With GFN1-xTB (tight binding), we obtain for B$_{5}$P$_{3}$As$_{2}$ (R3m, #160) an elastic constant C$_{13}$ of 56.42 GPa, an elastic constant C$_{33}$ of 368.4 GPa, an elastic constant C$_{44}$ of 120.4 GPa, an isotropic Poisson ratio (VRH) of 0.176, an empirical Vickers hardness estimate of 20.04 GPa and a v$_{L}$ (polycrystal) of 9.219 km s⁻¹. Calculations on Na$_{2}$TiWO$_{6}$ (R3, #146) (-1.5% uniaxial strain along [11-20]) with SevenNet-l3i5 (machine-learned potential) yield an atomic volume of 11.6 Å³/atom. With PET-OMAD-S (machine-learned potential), we obtain for Ni$_{2}$InBi (Pmn2$_{1}$, #31) (+1.5% biaxial strain in the (010) plane) a strain energy of 2.285 meV atom⁻¹ and a mean in-plane normal stress in the tension-positive convention of 1.334 GPa. Calculations on MgZn3O4 (Cm) (+2.4% biaxial strain in the (100) plane) with GGA-PBEsol yield an atomic volume of 12.0 Å³/atom. With MACE-MPA-0 (machine-learned potential), we obtain for BaSnZrTiO6 (F-43m) an atomic volume of 13.8 Å³/atom. Calculations on Sr2ZrTiO6 (I4/m) (+3% biaxial strain in the (110) plane, other dimensions held) with optB88-vdW yield a theoretical lowest direct band-gap energy E$_{dir}$ of 2.438 eV. Calculations on SnSe$_{2}$ (Ibam, #72) with PBE+D3(BJ) yield an atomic volume of 31.4 Å³/atom. In the lab, SnSe2 (P-3m1) shows a volume of 25.73 Å³/atom (diffraction). Calculations on Cu$_{4}$MnFe$_{3}$O$_{8}$ (R-3m, #166) with PBE+U yield a maximum atom-resolved spin moment of 4.290 Bohr magnetons.